{"formula": "Cd6STe5", "sg": "P-3m1", "xc": "PBEsol", "remark": "doubtful", "near-Fermi-level density of states (DOS, window half-width ≈ 0.4 eV) [states/eV per atom]": 0.377}
{"formula": "GaAlSc2", "sg": "Amm2, #38", "xc": "SG4", "near-Fermi-level density of states (DOS, window half-width ≈ 0.4 eV) [states/eV per atom]": 0.925}
{"formula": "InScO2", "sg": "C2/m", "xc": "HSE06", "near-Fermi-level density of states (DOS, window half-width ≈ 0.4 eV) [states/eV per atom]": 0.240, "highest Γ-point phonon frequency of the simulation cell [cm^-1]": 616.8}
{"formula": "monoclinic wolframite-type copper tungstate", "case": "+3% biaxial strain in the (010) plane, other dimensions held", "xc": "vdW-DF-cx", "remark": "not the ground state; doubtful: the run may have ended in a false, metastable or unconverged electronic or spin state", "near-Fermi-level density of states (DOS, window half-width ≈ 0.4 eV) [states/eV per atom]": 0.444, "largest local spin magnetic moment μ_spin [Bohr magnetons]": 0.000, "expt.": "unstrained CuWO4 (P-1): ordered moment 0.67 μB (for Cu)"}
{"formula": "B2 RuZr", "xc": "vdW-DF", "near-Fermi-level density of states (DOS, window half-width ≈ 0.4 eV) [states/eV per atom]": 0.414}
{"formula": "TiSn3S6Te2", "sg": "P3m1", "case": "-4.5% uniaxial strain along [11-20], other dimensions held", "xc": "mTASK", "near-Fermi-level density of states (DOS, window half-width ≈ 0.4 eV) [states/eV per atom]": 0.213}
{"formula": "Ga3AlCu2O8", "sg": "R-3m, #166", "xc": "r2SCAN", "remark": "doubtful: the cells may differ in a second way, such as a distortion that only some of them made, so their differences needn't come from the stated change", "near-Fermi-level density of states (DOS, window half-width ≈ 0.4 eV) [states/eV per atom]": 0.260, "highest Γ-point phonon frequency of the simulation cell [cm^-1]": 708.9, "excess enthalpy over a mechanical mixture of Fd-3m CuAl2O4 and Fd-3m CuGa2O4 [meV per atom]": -8.363}
{"formula": "AlGaZn2Ca", "sg": "F222, #22", "xc": "PBEsol", "near-Fermi-level density of states (DOS, window half-width ≈ 0.4 eV) [states/eV per atom]": 0.338}
{"formula": "In2AuAgZr8", "sg": "C2/m, #12", "xc": "optB86b-vdW", "near-Fermi-level density of states (DOS, window half-width ≈ 0.4 eV) [states/eV per atom]": 0.953}
{"formula": "Mn3Mg3Se4Te2", "sg": "P3m1, #156", "case": "on the lattice of Mg3Zn3Se4Te2", "xc": "AM05", "near-Fermi-level density of states (DOS, window half-width ≈ 0.4 eV) [states/eV per atom]": 0.352, "electron spin polarization in an energy window around E_F [%]": -78.10, "largest local spin magnetic moment μ_spin [Bohr magnetons]": 4.303}
{"formula": "Pd8Pt2NbTa", "sg": "C2/m, #12", "case": "+3% uniaxial strain along [100]", "xc": "vdW-DF-cx", "near-Fermi-level density of states (DOS, window half-width ≈ 0.4 eV) [states/eV per atom]": 0.633}
{"formula": "Al2GaZr", "sg": "Fmmm, #69", "xc": "PBEsol", "near-Fermi-level density of states (DOS, window half-width ≈ 0.4 eV) [states/eV per atom]": 0.336, "highest Γ-point phonon frequency of the simulation cell [cm^-1]": 331.5}
{"formula": "Zn6ZrHfY4", "sg": "C2/m, #12", "xc": "SG4", "near-Fermi-level density of states (DOS, window half-width ≈ 0.4 eV) [states/eV per atom]": 0.895}
{"formula": "InRu2Nb", "sg": "R-3m, #166", "case": "on the lattice of CrRu2In", "xc": "PBEsol", "near-Fermi-level density of states (DOS, window half-width ≈ 0.4 eV) [states/eV per atom]": 0.166, "highest Γ-point phonon frequency of the simulation cell [cm^-1]": 269.1}
{"formula": "Mg2InSc3Cu6", "sg": "Immm", "xc": "MS-PBEl", "near-Fermi-level density of states (DOS, window half-width ≈ 0.4 eV) [states/eV per atom]": 0.530}
{"formula": "NiPb2N2", "sg": "I4/mmm, #139", "case": "on the lattice of Ca2NiN2", "xc": "optB88-vdW", "near-Fermi-level density of states (DOS, window half-width ≈ 0.4 eV) [states/eV per atom]": 0.780}
{"formula": "Zr3HfGeSi", "sg": "C2, #5", "xc": "SG4", "near-Fermi-level density of states (DOS, window half-width ≈ 0.4 eV) [states/eV per atom]": 0.561, "excess enthalpy over a mechanical mixture of I422 Hf4GeSi and I422 Zr4GeSi [meV per atom]": 1.200}
{"formula": "titanium monoboride", "sg": "Cmcm, #63", "xc": "r2SCAN", "near-Fermi-level density of states (DOS, window half-width ≈ 0.4 eV) [states/eV per atom]": 0.517}
{"formula": "AuNaF2", "sg": "P2_1/m, #11", "xc": "HSE06", "near-Fermi-level density of states (DOS, window half-width ≈ 0.4 eV) [states/eV per atom]": 0.166}
{"formula": "rocksalt aluminum antimonide", "sg": "Fm-3m, #225", "xc": "LDA", "near-Fermi-level density of states (DOS, window half-width ≈ 0.4 eV) [states/eV per atom]": 0.487, "highest Γ-point phonon frequency of the simulation cell [cm^-1]": 210.5}
{"formula": "NiCo3Si8", "sg": "Pm-3m, #221", "case": "+4.5% biaxial strain in the (110) plane, other dimensions held", "xc": "PBEsol", "near-Fermi-level density of states (DOS, window half-width ≈ 0.4 eV) [states/eV per atom]": 0.344, "strain energy per atom [meV per atom]": 62.13, "average in-plane stress (σ_xx + σ_yy)/2 (tensile > 0) [GPa]": 15.37}
{"formula": "Zn4CaBa3Ge4", "sg": "C2/m, #12", "xc": "PBEsol", "near-Fermi-level density of states (DOS, window half-width ≈ 0.4 eV) [states/eV per atom]": 0.352, "shear modulus (VRH average) [GPa]": 31.21, "Young's modulus E in the Hill approximation [GPa]": 76.93, "highest Γ-point phonon frequency of the simulation cell [cm^-1]": 213.8, "excess enthalpy over a mechanical mixture of P63/mmc BaZnGe and P63/mmc CaZnGe [meV per atom]": 16.00, "Voigt-Reuss-Hill Poisson ratio ν_VRH": 0.232}
{"formula": "Mg2SrBaSi2", "sg": "P4mm, #99", "xc": "optB86b-vdW", "near-Fermi-level density of states (DOS, window half-width ≈ 0.4 eV) [states/eV per atom]": 0.156}
{"formula": "Au3Cu", "sg": "Pm-3m", "xc": "r2SCAN", "near-Fermi-level density of states (DOS, window half-width ≈ 0.4 eV) [states/eV per atom]": 0.272}